Calculations on the L10 PtPd (101) surface in No. 123 (film 6.7 angstroms in thickness) with GGA-PBE (remark: doubtful: it includes the strain energy of another functional's geometry) yield a surface energy of 1.38 J/m². Calculations on neutral V_{Se} in ordered GaTe₀.₅Se₀.₅ in No. 186 (32-site supercell, all Δμ = 0 relative to the elemental phases) with SevenNet-l3i5+D3(BJ) (machine-learned potential) (remark: doubtful) yield a formation energy of 2.41 eV. Calculations on the cubic ZnS (110) surface (film 5.7 angstroms in thickness) with r²SCAN yield a mean distance to the nearest neighbour of 2.275 Å, a distance between the film's outermost nuclei of 4.041 Å and a shortest distance between two atoms of 2.252 Å. Calculations on a film with its surfaces parallel to the (001) planes of Hg (thickness ~8 Å, Zn replacing the outermost Hg atoms) with GGA-PBEsol (remark: doubtful) yield a density of states within about 0.2 eV of the Fermi level of 0.281 states/eV per atom. Calculations on the (112̄0) facet of vanadium nitride VN in No. 186 (film 4.5 angstroms in thickness) with PET-OMat-S (machine-learned potential) yield a surface energy of 1.19 J/m². Calculations on the (110) facet of aluminum nitride AlN in No. 216 (film 7.7 angstroms in thickness) with GGA-PBEsol yield an electron affinity of 3.21 eV. In the lab, AlN (P63mc) shows an electron affinity of 1.9 eV. Calculations on the indium selenide In₄Se₃ in No. 58 with TPSS (remark: doubtful: it includes the strain energy of another functional's geometry) yield a formation energy of -0.41 eV per atom. Calculations on C_{N} in In₃NAs₂ in No. 156 (substituted fraction x = 1/4) with r²SCAN yield a substitution energy of 1.69 eV. Calculations on a neutral H interstitial in NaHS in P21/m (36-atom cell, from the pure elements) with DFT-LDA (remark: doubtful: it includes the strain energy of another functional's geometry) yield a formation energy of 1.68 eV. With GGA-PBE, we obtain for Sn substituting for Nb (site 4 of 5) in Zr2TaNb5N5 in Pmm2 (1 in 10) a density of states within about 0.4 eV of the Fermi level of 0.577 states/eV per atom. Calculations on a neutral P vacancy (next to 3 Al and 1 Ga) in Al7GaP4As4 in Pmm2 (32-atom cell) with rSCAN yield a calculated gap between filled and empty levels of 0.000 eV. Calculations on the Ga₂AsCl (010) surface in No. 31 (film 8.4 angstroms in thickness) with r2SCAN+D3(BJ) (remark: doubtful: the cell's symmetry or starting geometry may have kept it from a lower structure) yield a density of states within about 0.2 eV of the Fermi level of 0.092 states/eV per atom. Calculations on a 2D form of BiSbBr₆ in No. 146 (3-layer) with PBE0@PBE yield a calculated band gap of 3.84 eV. With DFT-LDA, we obtain for a 2D form of CdI2-type VTe₂ (2-layer) a density of states within about 0.2 eV of the Fermi level of 0.800 states/eV per atom, a spin polarisation near the Fermi level of -8.11 % and a largest spin moment on one atom of 0.569 μB. With GGA-PBE, we obtain for the (100) surface of Ir2Co in Immm (4.0 Å film) a density of states within about 0.2 eV of the Fermi level of 1.606 states/eV per atom, a spin polarisation near the Fermi level of 6.82 % and a largest spin moment on one atom of 1.722 μB. With DFT-LDA, we obtain for the MoTiNH (112̄0) surface in No. 160 (film 8.9 angstroms in thickness) a work function of 3.83 eV. With r2SCAN0, we obtain for a neutral W-on-Se antisite (site 3 of 3) in W2SSe3 in P3m1 (24-atom cell) a calculated widest gap near the Fermi level of 0.506 eV and a calculated gap between filled and empty levels of 0.000 eV. Calculations on CsYHgS3 in Cmcm with MACE-MPA-0 (machine-learned potential) yield a bulk modulus of 27 GPa. With PW91, we obtain for Al in Fm-3m a density of states within about 0.2 eV of the Fermi level of 0.390 states/eV per atom and a mean Fermi velocity of 15.03 10⁵ m/s. Calculations on As_{Te} (next to 1 Cd and 3 Hg) in HgCd₂STe₂ in No. 156 (substituted fraction x = 1/8) with r²SCAN yield a lattice constant a of 4.433 Å, a lattice constant c of 10.99 Å, a mean distance from the doped site to its 4 nearest neighbours of 2.571 Å and a change in volume per atom of -2.402 %. With r²SCAN, we obtain for N_{O} in MgNa₂C₂O₆ in No. 148 (substituted fraction x = 1/24) a lattice constant a of 4.941 Å, a lattice constant c of 16.30 Å, a mean distance from the doped site to its nearest neighbour of 1.307 Å and a change in volume per atom of 0.752 %. Calculations on neutral V_{Al} in Li-Pt-Al compound LiPtAl₂ in No. 225 (32 atoms/cell) with revTPSS yield a density of states within about 0.4 eV of the Fermi level of 0.279 states/eV per atom. Calculations on the Fe-Co-Pt compound FeCoPt₂ in No. 47 with PET-OMat-S (machine-learned potential) yield a formation energy of -0.17 eV per atom. With optB88-vdW, we obtain for neutral V_{Bi} in GeBi₂Te₄ in No. 166 (28-site supercell, all Δμ = 0 relative to the elemental phases) (remark: doubtful: it includes the strain energy of another functional's geometry) a formation energy of 2.24 eV. Calculations on Nb₈CN₇ in No. 164 with GGA-PBE yield a density of states within about 0.4 eV of the Fermi level of 0.273 states/eV per atom and an energy of mixing from NbN and NbC in the P63/mmc structure of -13.87 meV/atom. With MACE-MPA-0 (machine-learned potential), we obtain for ScVMnCo in P4mm a volume of 13.6 Å³ per atom. Calculations on a (10-10) film of CdO (about 12 Å thick, with Ni for the outermost Cd) with DFT-LDA yield a mean distance to the nearest neighbour of 2.021 Å, a height between the outermost atoms of 9.438 Å and a distance from a replaced site to the nearest atom of the rest of the film of 1.792 Å. With r²SCAN, we obtain for the molybdenum boride Mo₃B in No. 63 a density of states within about 0.4 eV of the Fermi level of 0.602 states/eV per atom. With r²SCAN, we obtain for the rhenium molybdenum tungsten oxide ReMoWO₉ in No. 156 (remark: doubtful: the cell and its end members may not have kept one structure) an energy of mixing from ReW2O9 and ReMo2O9 in the P-3m1 structure of -0.462 meV/atom. Calculations on the (010) facet of cotunnite (PbCl₂) in No. 62 (film 6.7 angstroms in thickness) with HSE06@PBE yield a calculated band gap of 3.62 eV. Experimentally, PbCl2 (Pnma) has a band gap of 4.86 eV (probably a direct gap, at an unstated temperature, from optical spectra, on microcrystals embedded in NaCl). Calculations on the hexagonal MoP (112̄0) surface (film 11.2 angstroms in thickness) with r²SCAN yield a work function of 4.60 eV. With PBE+D3(BJ), we obtain for InGa3Se4 in Cm a lattice constant a of 16.27 Å, a lattice constant b of 3.838 Å, a lattice constant c of 6.656 Å, a density of 5.165 g/cm³, a mean distance to the nearest neighbour of 2.497 Å and a β of the conventional cell of 97.99 °.